Computed values

Within DFT (PBEsol), Ge_Sn (site 3 of 3) in Ca₂AgZn₃Sn₄ (C222) (1 of 12 replaced) is found to have an electronic DOS in a window of about ±0.4 eV centered on the Fermi energy of 0.249 states/eV per atom.

Within GFN1-xTB (tight binding), Nb₄SeS (Imma) (remark: doubtful: it relaxed to a cell whose proportions differ from the given one's by over 8%) is found to have an electronic DOS in a window of about ±0.4 eV centered on the Fermi energy of 1.666 states/eV per atom and a mixing enthalpy with respect to P4/nmm Nb₂Se and P4/nmm Nb₂S of -2.852 meV/atom.

HfTa₂Mn₃ (P4/mmm) was studied in PBEsol+DMFT, where its largest paramagnetic-state d-shell local moment at long times equals 0.223 μB, its instantaneous d-shell moment (maximum over sites) equals 1.808 μB and its ratio of the quasiparticle effective mass to the band mass equals 1.326.

Within DFT (r2SCAN), CuNiO2 (C2/m) is found to have an electronic DOS in a window of about ±0.4 eV centered on the Fermi energy of 0.423 states/eV per atom, a spin polarisation near the Fermi level of 93.96 % and a highest spin magnetic moment among all atomic sites of 1.078 μB.

Within DFT (PBEsol), Pd_Pt (site 1 of 3) in Ta₄Pt₅Zn (P4/mmm) (4% Pd doping) is found to have an electronic DOS in a window of about ±0.4 eV centered on the Fermi energy of 0.523 states/eV per atom.

Within EAM (force field), CsCl-type PdMg (Pm-3m) is found to have an average volume per atom of 18.0 Å3/atom. Experimentally, it has a volume of 15.78 Å³/atom (diffraction).

Within DFT (PBEsol), Ge₅As (C2/m) is found to have an average distance between Ge and its 6 nearest neighbours of 2.677 angstrom and an average distance between As and its 6 nearest neighbours of 2.663 angstrom.

The (100) surface of NaNpCO5 (Pmn21) (9.7 Å film) was studied in hybrid DFT (HSE06), where its electron affinity equals 2.24 eV.

Within DFT (PBEsol), ScBi₃Se₆ (P2₁/m) is found to have an E_form of -0.64 eV atom⁻¹.

Within vdW-DF-cx, the (100) surface of Ru4Ir4Co (I4/mmm) (8.0 Å film) (remark: doubtful: it includes the strain energy of another functional's geometry) is found to have a surface energy of 3.88 J/m2.

SrH₄N₂(001) surface (I4₁/amd) (8.2 Å thick) was studied in DFT (r2SCAN), where its electron affinity equals 1.36 eV.

Within DFT (PBEsol), Hf substituting for V in Cu3V2O8 (P-1) (1 in 4) (remark: doubtful: the cells may be in different spin or electronic states, so their differences needn't come from the stated change) is found to have an electronic DOS in a window of about ±0.4 eV centered on the Fermi energy of 0.336 states/eV per atom and a highest spin magnetic moment among all atomic sites of 0.561 μB.

Within WC, Ni_Co in PtCoO₂ delafossite (25% Ni doping) (remark: doubtful) is found to have an electronic DOS in a window of about ±0.4 eV centered on the Fermi energy of 0.346 states/eV per atom.

Within hybrid DFT (HSE06), Hf₂ZrTi₇Zn₁₀ (I4mm) (remark: doubtful: it includes the strain energy of another functional's geometry) is found to have a mixing enthalpy with respect to P4/mmm HfZr₄Zn₅ and P4/mmm HfTi₄Zn₅ of 4.926 meV/atom.

Within HSEsol, a neutral Sn vacancy (site 2 of 3) in ScRu3Sn2 (P-3m1) (36-atom cell) (remark: doubtful) is found to have an electronic DOS in a window of about ±0.4 eV centered on the Fermi energy of 0.412 states/eV per atom.

NiAuIn₂ (P3̄m1) was studied in PET-OMat-S (machine-learned potential), where its min. optical phonon freq. at Γ (imag. as negative) equals 91.54 1/cm.

Within MACE-MPA-0 (machine-learned potential), Zr₅Ru₄Cu (P4/mmm) (remark: without LO-TO splitting) is found to have an ω_max(Γ) of 236 1/cm.

Hf₅NbRh₄(110) surface (P4/mmm) (4.7 Å thick) was studied in DFT (r2SCAN), where its WF equals 3.98 eV.

Within DFT (r2SCAN), the (11-20) surface of Au3Ag2In4 (P3m1) (6.7 Å film) is found to have a WF of 4.31 eV.

Ag_Sn in SnSb₂Te₄ (R3̄m) (1 of 4 replaced) was studied in hybrid DFT (HSE06), where its calculated largest Eg near the Fermi energy equals 0.655 eV and its calculated energy of the lowest unoccupied state relative to the highest occupied state equals 0.000 eV.

An isolated sheet of Ni₂SeS₃ was studied in OFR2, where its ionisation energy equals 5.40 eV.

A (110) film of Ca3Mg2Al (about 11 Å thick) was studied in DFT (PBEsol), where its a-axis length equals 5.402 angstrom, its b-axis lattice constant equals 11.58 angstrom, its nearest-neighbor distance averaged over all atoms equals 3.219 angstrom and its thickness between the outermost atoms equals 8.512 angstrom.

Within WC, Sr₄In₂Ga(101̄1) surface (R3̄m) (9.5 Å thick) is found to have an electronic DOS in a window of about ±0.2 eV centered on the Fermi energy of 1.286 states/eV per atom.

Ag4TeSeS4 (Cm) was studied in PET-OMat-S (machine-learned potential), where its Debye temperature derived from elastic moduli equals 203.4 K.